Simulation summary

| formula | symmetry | expt. | theory | remark | result |
|---|---|---|---|---|---|
| C18H16BrN | P-1 | - | DFT-HSE06 | - | calculated least direct gap 3.98 eV; calculated band gap with spin-orbit coupling 3.93 eV |
| C14H28CoN2O12 | P-1 | - | DFT-HSE06 | - | calculated least direct gap 3.25 eV |
| NaBa2TcH6 | Fm-3m, #225 | - | DFT-HSE06 | - | calculated least direct gap 2.43 eV; calculated band gap with spin-orbit coupling 2.13 eV |
| Cs3Sc2NpS6 | C2/m, #12 | - | DFT-HSE06 | - | calculated least direct gap 1.60 eV |
| HfRuTe | F-43m, #216 | - | DFT-HSE06 | - | calculated least direct gap 0.75 eV; calculated band gap with spin-orbit coupling 0.74 eV; calculated least direct gap with spin-orbit coupling 0.74 eV |
| Fr2AgAuCl6 | I4/mmm, #139 | - | DFT-HSE06 | - | calculated least direct gap 1.23 eV; calculated band gap with spin-orbit coupling 1.19 eV; calculated least direct gap with spin-orbit coupling 1.28 eV |
| AgBi2F11 | Ibam, #72 | - | DFT-HSE06 | - | calculated least direct gap 0.19 eV; calculated band gap with spin-orbit coupling 0.16 eV; calculated least direct gap with spin-orbit coupling 0.16 eV |
| NaYbAs2O7 | C2, #5 | - | DFT-HSE06 | - | calculated least direct gap 5.21 eV |
| C16H16O5S | P-1 | - | DFT-HSE06 | - | calculated least direct gap 3.80 eV; calculated band gap with spin-orbit coupling 3.80 eV |
| UO2Br2 | Pnma, #62 | - | DFT-HSE06 | - | calculated least direct gap 2.65 eV; calculated band gap with spin-orbit coupling 2.26 eV; calculated least direct gap with spin-orbit coupling 2.26 eV |
| Er3Au3Sb4 | I-43d, #220 | - | DFT-r2SCAN | 4f levels left out | calculated least direct gap 0.94 eV; calculated band gap with spin-orbit coupling 0.68 eV; calculated least direct gap with spin-orbit coupling 0.81 eV |
| ScP3O9 | Cc | - | DFT-HSE06 | - | calculated least direct gap 7.41 eV; calculated band gap with spin-orbit coupling 7.33 eV |
| MgHfPd2Sb2 | I-42d, #122 | - | DFT-HSE06 | - | calculated least direct gap 0.52 eV; calculated band gap with spin-orbit coupling 0.45 eV; calculated least direct gap with spin-orbit coupling 0.52 eV |
| Bi2ZnO6 | P42/mnm, #136 | optical gap 1.7 eV (diffuse reflectance), band gap 1.8 eV (approximate, n-type conductor) | DFT-HSE06 | - | calculated least direct gap 0.60 eV; calculated band gap with spin-orbit coupling 0.55 eV; calculated least direct gap with spin-orbit coupling 0.66 eV |
| ZnGaAlTe2Se2 | P1 | - | DFT-HSE06 | - | calculated least direct gap 2.53 eV; calculated band gap with spin-orbit coupling 2.23 eV; calculated least direct gap with spin-orbit coupling 2.37 eV |
| ZrCl2 | P-1, #2 | - | DFT-HSE06 | - | calculated least direct gap 1.02 eV |
| Ta2O5 | Pmmn, #59 | Ta2O5 (Amm2): band gap 4.0 eV (powder, diffuse reflectance); Ta2O5 (phase not stated): band gap 3.9 eV | DFT-HSE06 | - | calculated least direct gap 4.53 eV; calculated band gap with spin-orbit coupling 3.85 eV; calculated least direct gap with spin-orbit coupling 4.47 eV |
| C22H28N2O6 | P-1, #2 | - | DFT-HSE06 | - | calculated least direct gap 3.18 eV; calculated band gap with spin-orbit coupling 3.10 eV |
| K3CaCr2O8H | C2/m, #12 | - | DFT-HSE06 | - | calculated least direct gap 2.47 eV |
| Ca3Bi2 | P-3m1, #164 | - | r2SCAN+rVV10 | - | calculated least direct gap 1.08 eV; calculated band gap with spin-orbit coupling 0.78 eV |
| NaTl3MnCl6 | R-3c, #167 | - | DFT-HSE06 | - | calculated least direct gap 4.51 eV; calculated band gap with spin-orbit coupling 4.31 eV |
| Ca2Ag3Cl8 | C2/m, #12 | - | DFT-HSE06 | - | calculated least direct gap 0.65 eV |
| C18H13NO | C2/c, #15 | - | r2SCAN+rVV10 | - | calculated least direct gap 2.59 eV |
| C12H12CuN2O7S | P-1 | - | DFT-HSE06 | - | calculated least direct gap 3.51 eV |
| LaBiCl6 | C2/m, #12 | - | DFT-HSE06 | - | calculated least direct gap 4.71 eV; calculated band gap with spin-orbit coupling 3.58 eV; calculated least direct gap with spin-orbit coupling 3.58 eV |
| Al4CON2 | I-42m, #121 | - | DFT-HSE06 | - | calculated least direct gap 3.59 eV; calculated band gap with spin-orbit coupling 3.02 eV |
| BaAl(BO3)F2 | P-62c, #190 | optical gap 7.52 eV (UV absorption edge) | DFT-r2SCAN | - | calculated least direct gap 7.35 eV |
| Ca4BiAsO | I4mm, #107 | - | DFT-HSE06 | - | calculated least direct gap 1.94 eV; calculated band gap with spin-orbit coupling 1.29 eV; calculated least direct gap with spin-orbit coupling 1.45 eV |
| Rb2Pb2BiSb | P3m1, #156 | - | r2SCAN+rVV10 | - | calculated least direct gap 0.59 eV; calculated band gap with spin-orbit coupling 0.00 eV |
| Ba4Po3O10 | I4/mmm | - | DFT-HSE06 | - | calculated least direct gap 0.27 eV; calculated band gap with spin-orbit coupling 0.00 eV |
| Pb4Sn2Ta2O13 | Imm2, #44 | - | DFT-HSE06 | - | calculated least direct gap 3.02 eV; calculated band gap with spin-orbit coupling 2.34 eV; calculated least direct gap with spin-orbit coupling 2.89 eV |
| RbLiY2Se4 | Cmcm | - | DFT-HSE06 | - | calculated least direct gap 2.50 eV; calculated band gap with spin-orbit coupling 2.22 eV; calculated least direct gap with spin-orbit coupling 2.47 eV |